Compound, Symmetry, Case, Functional, Result, measured
hexagonal HfTi2B6, P6/mmm, element: Hf, "r2SCAN+rVV10, harmonic", "lowest Γ-point optical phonon frequency (r2SCAN, negative if imaginary) 173 cm⁻¹; r2SCAN maximum zone-center phonon frequency without the nonanalytic correction 885 cm⁻¹; r2SCAN frequency of the softest cell-doubling mode (imaginary shown as negative) 84 cm⁻¹; wavenumber of the largest imaginary mode at the r²SCAN level (written as negative, 0 if absent) 0 cm⁻¹; phonon cutoff frequency from r2SCAN 888 cm⁻¹; mean phonon wavenumber at the r²SCAN level 532 cm⁻¹", -
trigonal NaDyF4, P3, temperature: 300, Boltzmann equation in r2SCAN, "orientationally averaged κ_lat at 300 K from r2SCAN 2.14 W/(m·K); minimum over directions of the lattice thermal conductivity κ_l at 300 K from r2SCAN Boltzmann transport 1.97 W/(m·K); lattice thermal conductivity anisotropy ratio κ_max/κ_min at 300 K (BTE, r2SCAN) 1.25; mean phonon Γ/ω (r2SCAN, 300 K) 3.6 %", -
Ca3Ti2O7, Cmc21, -, HSEsol, calculated E_g^dir 4.11 eV; calculated density 3.93 g/cm3; E_hull (compound itself excluded from the hull) 7 meV per atom, "band gap = 3.94 eV (single crystal, 300 K, optical absorption), density = 3.75 g/cm³ (annealed at 1200 C)"
cubic SrVO3, Pm-3m, start: PBEsol, G₀W₀@PBEsol, "G0W0/PBEsol hot-electron lifetime at 2 eV 3.1 fs; electron λ_inel (2 eV, G₀W₀ on PBEsol) 1.3 nm; electron λ_inel (5 eV, G₀W₀ on PBEsol) 0.4 nm", -
Na2PdH4, P42/mnm, -, r²SCAN, calculated E_g^dir 3.26 eV, -
CuTeCl5, P4/n, "temperature: 300, bands: hse06, carriers: electrons, doping: 19", "AMSET without the carriers' screening of phonons (r2SCAN's bands fitted to HSE06's, with spin-orbit coupling)", AMSET electron drift mobility at T = 300 K 25 cm²/(V s); electron drift mobility along the second-best axis at T = 300 K from AMSET 6 cm²/(V s); Fröhlich scattering fraction for electrons in the impurity-free crystal at 300 K 98 %; Fröhlich scattering rate for electrons in the pristine material at 300 K 136.2 per ps; electron mobility at n = 10¹⁹ cm⁻³ and 300 K (AMSET) 19 cm²/(V s); n-type electrical conductivity from AMSET at a carrier density of 10¹⁹ cm⁻³ and T = 300 K 30 S/cm, -
cubic Sr6Sn2NH, Fm-3m, "temperature: 600, bands: hse06, carriers: holes, doping: 19", r2SCAN's bands fitted to HSE06's (with spin-orbit coupling), E_g of the adopted band structure in HSE06 with spin-orbit interaction 0.46 eV, -
orthorhombic BeTaTe, Cmcm, -, r²SCAN, G 29 GPa; elastic modulus 70 GPa, -